| crystal | symmetry | case | functional | remark | result | measured |
|---|---|---|---|---|---|---|
| Y$_{2}$HfGeO$_{7}$ | No. 8 | under 10 GPa | DFT-PBE | - | mean atomic volume 11.8 Å³ per atom | - |
| Ga$_{2}$AsSb | No. 156 | cell parameters taken from In$_{2}$AsSb | PET-MAD-S 1.6 (machine-learned potential) | without LO-TO splitting | maximum zone-center phonon frequency (no LO-TO splitting) 193 cm-1 | - |
| TaNb2Ru9 | Cmmm | - | PET-OMat-S (machine-learned potential) | - | mean atomic volume 14.8 Å³ per atom | - |
| Al$_{4}$PAs$_{3}$ | No. 38 | - | WC | - | average electron effective mass 0.30 m0 | - |
| RuCo | No. 166 | - | DFT-PBE | not the ground state | E$_{form}$ 0.21 eV/atom | - |
| ScLuAl$_{2}$O$_{6}$ | No. 164 | - | DFT-HSE06 | - | calculated electronic band gap 5.51 eV | - |
| La$_{2}$ScAlO$_{6}$ | No. 12 | (100) biaxial strain, ε = -1.5% | DFT-PBEsol | - | mean atomic volume 11.7 Å³ per atom | - |
| fcc erbium metal | - | - | PET-OMat-S (machine-learned potential) | not the ground state | shear modulus (VRH average) 18.54 GPa; Young's modulus E in the Hill approximation 47.91 GPa; elastic constant C$_{11}$ 51.63 GPa; elastic constant C$_{12}$ 31.79 GPa; elastic constant C$_{44}$ 28.14 GPa | Er (hcp, P63/mmc): Young's modulus = 73.4 GPa; Er (hexagonal, P63/mmc): shear modulus = 28.3 GPa |
| YSc$_{3}$InN$_{5}$ | No. 8 | - | DFT (LDA) | doubtful: it includes the strain energy of another functional's geometry | E$_{form}$ -2.04 eV/atom | - |
| Se$_{3}$As$_{2}$S$_{11}$ | No. 2 | - | PBE+D3(BJ) | - | mean atomic volume 22.4 Å³ per atom | - |
| tin diiodide | - | 2D slab, cell parameters taken from GeI$_{2}$ | MS2 | - | average electron effective mass 0.27 m0 | - |
| AuCu$_{2}$ | No. 164 | -2% uniaxial deformation along [0001] | DFT (LDA) | - | wavenumber of the lowest-lying optical phonon at the Brillouin zone centre (negative if imaginary) 84.72 cm-1 | - |
| CaPtGa | No. 62 | -1% uniaxial deformation along [100] | DFT-PBEsol | - | calculated electronic band gap 0.00 eV | - |
| rocksalt indium(III) antimonide | - | - | DFT-PBEsol | - | mean atomic volume 27.2 Å³ per atom | InSb (F-43m): volume = 33.98 Å³/atom (diffraction) |
| In2GaP2Bi | P3m1 | - | DFT (LDA) | - | wavenumber of the lowest-lying optical phonon at the Brillouin zone centre (negative if imaginary) 35.74 cm-1 | - |
| FeNiB | Ima2 | at 8 GPa | DFT (LDA) | - | near-Fermi-level density of states (DOS, window half-width ≈ 0.2 eV) 0.834 states/eV per atom; spin polarization ratio near the Fermi energy -33.29 %; largest single-site spin moment (m$_{max}$) 1.474 μ_B | - |
| Hf$_{2}$SnGeO$_{8}$ | No. 65 | (010) biaxial strain, ε = -0.75% | DFT-r2SCAN | - | distance from Hf to its farthest first-shell neighbor 2.087 Å | - |
| trigonal tellurium | - | - | PET-OMAD-S (machine-learned potential) | - | mean atomic volume 31.8 Å³ per atom | volume = 33.99 Å³/atom (diffraction) |
| gallium(III) arsenide | - | (001) biaxial strain, ε = -2% | bond-order (force field) | - | energy relative to the unstrained structure 7.162 meV/atom; average of the two in-plane principal stresses (tension taken as positive) -2.563 GPa | - |
| mercurous tungstate | - | 2D slab | DFT-PBE | - | mean NN distance 1.929 Å; distance between the outermost atomic planes 4.458 Å; a 4.943 Å; lattice parameter b 7.614 Å; average nearest-neighbor distance at the 4-coordinate W site 1.857 Å | - |
| HfZr2S6 | Immm | - | DFT-PBE | - | mass per unit volume 5.023 g cm⁻³; mean NN distance 2.694 Å; a 4.424 Å; lattice parameter b 6.247 Å; c lattice constant 13.24 Å; average nearest-neighbor distance at the 4-coordinate S site 2.705 Å | - |
| ZnGaAlSe$_{4}$ | No. 82 | under 2 GPa | DFT-PBEsol | - | calculated lowest direct bandgap 1.943 eV | - |
| Na$_{2}$TaNbO$_{6}$ | No. 38 | - | SevenNet-0 (machine-learned potential) | - | shear modulus (VRH average) 14.71 GPa; Young's modulus E in the Hill approximation 40.60 GPa | - |
| Fe$_{2}$PtPdNi$_{8}$ | No. 10 | (001) biaxial strain, ε = +3% | DFT-PBE | - | calculated electronic band gap 0.00 eV | - |
| KAgSnF$_{6}$ | No. 216 | - | PBE+D3(BJ) | - | shear modulus (VRH average) 6.62 GPa; Young's modulus E in the Hill approximation 18.75 GPa; elastic constant C$_{11}$ 67.06 GPa; elastic constant C$_{12}$ 22.08 GPa; elastic constant C$_{44}$ 1.95 GPa | - |
| Ga3SbAs2 | P3m1 | - | DFT-PBE | - | mass per unit volume 5.157 g cm⁻³; mean NN distance 2.518 Å; a 4.178 Å; c lattice constant 10.24 Å; average nearest-neighbor distance at the 4-coordinate Sb site 2.630 Å | - |
| Ti$_{2}$Ga$_{2}$SnGe | No. 99 | (001) biaxial strain, ε = -2.4% | DFT-PBE | - | near-Fermi-level density of states (DOS, window half-width ≈ 0.2 eV) 0.548 states/eV per atom | - |
| calcite-type sodium nitrate | - | - | DFT-PBE | doubtful | direction-averaged hole mass m$_{h}$ (harmonic mean) 7.078 m0 | - |
| TaWTi6C8 | P2/m | -2.25% uniaxial strain along [010] | PW91 | - | near-Fermi-level density of states (DOS, window half-width ≈ 0.4 eV) 0.260 states/eV per atom | - |
| SnPN$_{3}$ | No. 38 | - | DFT (LDA) | - | mean atomic volume 13.7 Å³ per atom | - |
| BFO | No. 160 | - | vdW-DF-C09 | - | near-Fermi-level density of states (DOS, window half-width ≈ 0.2 eV) 0.549 states/eV per atom; spin polarization ratio near the Fermi energy -58.97 %; largest single-site spin moment (m$_{max}$) 2.835 μ_B | BiFeO3 (perovskite, R3c): ordered moment = 3.7 μB (for Fe, neutron diffraction) |
| Si$_{2}$CGe | No. 6 | under 3 GPa | DFT-PBEsol | - | near-Fermi-level density of states (DOS, window half-width ≈ 0.2 eV) 0.078 states/eV per atom | - |